Calculated properties

At the optPBE-vdW level, C8H4N2Se2 (P21/c) (remark: doubtful) shows an effective mass of electrons of 4.42 m₀.
At the GLLB-SC level, C4H5N3O2 (P1) (at 6 GPa) shows an effective mass of electrons of 2.34 m₀.
According to LDA, a sheet of Mo2S2SeTe (+2.4% biaxial strain in its plane) has an effective mass of electrons of 0.48 m₀.
At the PBEsol level, Cd4Te3Se (P-43m) (ε_biax = +1.6% in the (001) plane, all other strains zero) shows an effective mass of electrons of 0.04 m₀.
At the optB88-vdW level, LaGaSe2 (Cm) shows an effective mass of electrons of 0.58 m₀.
At the PBEsol level, Cd3MgS3Te (P3m1) (at a pressure of 4 GPa) (remark: doubtful: the gap is so narrow that the bands may be inverted) shows an effective mass of electrons of 0.11 m₀.
According to HSE12s, carbon ditelluride (CTe2) (P42/mnm) has an effective mass of electrons of 0.59 m₀.
According to mBJ, Bi2Si2O7 (Fd-3m) has an effective mass of electrons of 0.43 m₀.
According to HSE06+D3(BJ), C12H12N2Te2 (P-1) (at 4 GPa) (remark: doubtful: the cell isn't fully relaxed) has an effective mass of electrons of 0.75 m₀.
At the PBEsol level, LiLuS2 (R-3m) ((0001)-plane biaxial strain: -4.5%) shows an effective mass of electrons of 0.37 m₀.
At the PBEsol level, CuAu-type InGaP2 shows an effective mass of electrons of 0.08 m₀. In experiments on InGaP2 (alloy, F-43m), the electron mass is 0.092 m_e (film, optically detected cyclotron resonance).
According to r2SCAN, AlGaP2Te4Se4 (P1) has an effective mass of electrons of 0.62 m₀.
At the PBEsol level, InGa3Al2N6 (R3) (-3% biaxial strain in the (11-20) plane, other dimensions held) shows an effective mass of electrons of 0.22 m₀.
At the r2SCAN level, fergusonite lutetium niobate (uniaxial strain ∥ [010]: +2%, transverse dimensions constant) shows an effective mass of electrons of 1.84 m₀.
At the LDA level, SrZrTeO6 (P312) shows an effective mass of electrons of 0.55 m₀.
At the PBEsol level, cesium hexafluorotantalate (CsTaF6) (R-3m) (remark: doubtful) shows an effective mass of electrons of 6.79 m₀.